With HSE12s, we obtain for Hf3Ag (P4/mmm) a calculated band gap of 0.0 eV.
With GAM, we obtain for A15 V3Ga (Pm-3n) a lowest optical phonon at the zone centre (negative if imaginary) of 124.8 cm⁻¹.
Calculations on Mg4PbSeTe4 (I4/mmm, #139) (at a pressure of 4 GPa) with PBEsol yield a volume of 25 Å³ per atom.
With r²SCAN, we obtain for Ti3Ni intermetallic (P4/mmm, #123) a density of states within about 0.2 eV of the Fermi level of 1.105 states/eV per atom and a mean Fermi velocity of 2.394 10⁵ m/s.
With HSE06, we obtain for barium bismuth oxide (Ba3BiO) (Pm-3m, #221) (remark: doubtful: it includes the strain energy of another functional's geometry) a formation energy of -1.6 eV per atom.
Calculations on lithium aluminum sulfide (LiAlS2) (I-42d, #122) with PET-OMat-S+D3(BJ) (machine-learned potential) (remark: without LO-TO splitting) yield a highest zone-center phonon of 442 cm⁻¹.
Calculations on Si7C (P-4m2, #115) with HSE06 yield a volume of 17 Å³ per atom.
Calculations on strontium tin fluoride (SrSnF6) (R-3m, #166) with r²SCAN yield a density of 4.840 g/cm³, a mean distance to the nearest neighbour of 2.054 Å, a lattice constant a of 7.260 Å, a lattice constant c of 7.223 Å and a mean distance from the Sn site to its 6 nearest neighbours of 1.968 Å.
With BLYP, we obtain for Ta2CrMn2Re intermetallic (C2/m, #12) a density of states within about 0.2 eV of the Fermi level of 1.249 states/eV per atom, a spin polarisation near the Fermi level of 6.19 % and a largest spin moment on one atom of 1.263 μB.
Calculations on aluminum niobium oxide (AlNbO4) (P2/c, #13) (-1% (100) biaxial strain) with HSE06 yield a calculated band gap of 4.8 eV.
With HSE12, we obtain for AsP3 (P1, #1) a calculated band gap of 0.0 eV.
With LDA, we obtain for chalcopyrite CdGeP2 a calculated band gap of 0.6 eV. Experiment gives CdGeP2 (I-42d) a band gap of 1.8 eV (chalcopyrite, 298 K).
Calculations on Sb3GaPAs3 (R3m) with PBEsol yield a formation energy of 0.1 eV per atom.
With HSE06, we obtain for chalcopyrite BeGeN2 a calculated band gap of 4.5 eV. Measurements on BeGeN2 (Pmc21) find a band gap of 4.9 eV (powder, diffuse reflectance).
Calculations on V3Ni2 intermetallic (I4/mmm, #139) with vdW-DF3-opt1 yield a density of states within about 0.2 eV of the Fermi level of 0.914 states/eV per atom.
Calculations on NbPtCu2 intermetallic (P4/mmm, #123) with PBEsol yield an elastic constant C13 of 168.6 GPa, an elastic constant C33 of 191.1 GPa, an elastic constant C44 of 19.79 GPa, a Poisson's ratio (Hill average) of 0.440, a longitudinal speed of sound in a polycrystal of 4.303 km/s and a transverse speed of sound in a polycrystal of 1.406 km/s.
Calculations on Ta2Co3Ru3 (Fmmm) with HSE06 yield a volume of 13 Å³ per atom.
With r²SCAN, we obtain for MoIr3 intermetallic (P63/mmc, #194) a phonon-limited resistivity at 300 K of 15 μΩ cm.
With r2SCANh, we obtain for Cs2PdF6 (P-3m1) (at 5 GPa) a calculated smallest direct gap of 3.883 eV.
With HSE06, we obtain for cesium scandium oxide (CsScO2) (P63/mmc, #194) a lowest optical phonon at the zone centre (negative if imaginary) of 47.25 cm⁻¹.
With PBEsol, we obtain for barium calcium iridium germanide (BaCaIr2Ge6) (Amm2, #38) a lowest optical phonon at the zone centre (negative if imaginary) of 77.19 cm⁻¹.
Calculations on Y2NBr3 (C2/m, #12) with PBEsol yield a mean electronic relative permittivity of 4.322 and a long-wavelength refractive index (mean over directions) of 2.079.
Calculations on bismuth scandium telluride (BiSc3Te6) (R3m, #160) with r2SCAN+rVV10 (remark: without LO-TO splitting) yield a highest zone-center phonon of 249 cm⁻¹.
With r²SCAN, we obtain for Re4S4Te3Se (R3m, #160) (+1% (0001) biaxial strain) an energy relative to the unstrained cell of 2.308 meV/atom and a mean in-plane stress, positive in tension of 1.723 GPa.
With PBEsol, we obtain for MgZn3S4 (P-43m) (-4.5% biaxial strain in the (001) plane) a volume of 19 Å³ per atom.
Calculations on gallium sulfide (Ga2S3) (R-3c, #167) with CAM-B3LYP yield a calculated smallest direct gap of 4.157 eV. Experiment gives Ga2S3 (Cc) a band gap of 3.2 eV.
Calculations on Ga4InP2Sb3 (R3m, #160) with PBEsol yield a bulk modulus of 59 GPa.
With PET-OMAD-S (machine-learned potential), we obtain for titanium indium silicide (Ti3InSi2) (P4/mmm, #123) an elastic constant C44 of 75.84 GPa, a Poisson's ratio (Hill average) of 0.365, a longitudinal speed of sound in a polycrystal of 5.618 km/s, a transverse speed of sound in a polycrystal of 2.592 km/s and an elastic Debye temperature of 348.8 K.
Calculations on Nb2CrMn (Fm-3m) (on the lattice of Nb2CrRu) with r²SCAN yield a mean distance to the nearest neighbour of 2.705 Å and a mean distance from the Mn site to its 8 nearest neighbours of 2.705 Å.
Calculations on ordered ScSb0.2As0.8 (Immm, #71) with PET-OMAD-S (machine-learned potential) yield a bulk modulus of 81 GPa.
With optB88-vdW, we obtain for hafnium titanium tantalum germanide (HfTiTa2Ge2) (I4mm, #107) a density of states within about 0.4 eV of the Fermi level of 0.570 states/eV per atom.
With PBEsol, we obtain for Ta2Pd intermetallic (I4/mmm, #139) a lowest optical phonon at the zone centre (negative if imaginary) of 95.05 cm⁻¹.